RbBO2 (R-3c): theory against experiment

### Volume
| source | value | notes |
|---|---|---|
| PBE | 17.11 Å³/atom | calculated |
| HSE06 | 16.53 Å³/atom | calculated |
| AM05 | 16.75 Å³/atom | calculated |
| PBEsol | 16 Å³/atom | calculated |
| HSE06+D3 | 15.6 Å³/atom | calculated |
| rVV10 | 16.01 Å³/atom | calculated |
| HSEsol | 15.8 Å³/atom | calculated |
| r2SCANh | 16.09 Å³/atom | calculated |
| revPBE+D3 | 16.65 Å³/atom | calculated |
| PET-OMat (a learned potential that was trained on PBE), at its own relaxed structure and not DFT's | 17.09 Å³/atom | calculated |
| revTPSS | 16.76 Å³/atom | calculated |
| r2SCAN | 16.13 Å³/atom | calculated |
| LDA | 14.86 Å³/atom | calculated |
| PBE0 | 16.59 Å³/atom | calculated |
| expt. | 16.12 Å³/atom | 293 K, diffraction |

### Formation energy
| source | value | notes |
|---|---|---|
| vdW-DF3-opt2 | -2.413 eV/atom | calculated |
| vdW-DF2 | -2.522 eV/atom | calculated |
| RPBE | -2.163 eV/atom | calculated |
| PBE0 | -2.346 eV/atom | calculated |
| PBEsol | -2.311 eV/atom | calculated |
| HSE06 | -2.343 eV/atom | calculated |
| PBE | -2.268 eV/atom | calculated |
| r2SCANh | -2.452 eV/atom | calculated |
| LDA | -2.524 eV/atom | calculated |
| r2SCAN+rVV10 | -2.475 eV/atom | calculated |
| r2SCAN | -2.44 eV/atom | calculated |
| B3LYP | -2.483 eV/atom | calculated |
| r2SCAN+D4 | -2.453 eV/atom | calculated |
| rev-vdW-DF2 | -2.389 eV/atom | calculated |
| expt. | -971 kJ/mol, or -2.516 eV/atom | formation enthalpy, 298 K |

### Lattice constant c
| source | value | notes |
|---|---|---|
| LAK | 7.622 Å | calculated |
| optB88-vdW | 7.558 Å | calculated |
| PBE+D3 | 7.716 Å | calculated |
| vdW-DF-cx | 7.604 Å | calculated |
| PBEsol | 7.739 Å | calculated |
| rVV10 | 7.58 Å | calculated |
| HSE06 | 7.912 Å | calculated |
| RPBE | 8.454 Å | calculated |
| PBE0 | 7.922 Å | calculated |
| PBE | 8.046 Å | calculated |
| r2SCAN | 7.727 Å | calculated |
| r2SCAN+D4 | 7.622 Å | calculated |
| LDA | 7.392 Å | calculated |
| r2SCANh | 7.725 Å | calculated |
| expt. | 7.78 Å | - |

### Lattice constant a
| source | value | notes |
|---|---|---|
| vdW-DF-cx | 13.22 Å | calculated |
| BLYP | 13.38 Å | calculated |
| r2SCANh | 13.16 Å | calculated |
| PBE0 | 13.2 Å | calculated |
| r2SCAN | 13.18 Å | calculated |
| vdW-DF2 | 13.39 Å | calculated |
| PBE | 13.29 Å | calculated |
| revPBE+D3 | 13.35 Å | calculated |
| revPBE | 13.48 Å | calculated |
| LDA | 12.93 Å | calculated |
| rev-vdW-DF2 | 13.22 Å | calculated |
| vdW-DF3-opt2 | 13.19 Å | calculated |
| PBEsol | 13.11 Å | calculated |
| HSE06 | 13.18 Å | calculated |
| expt. | 13.157 Å | 293 K |
| expt. | 13.21 Å | - |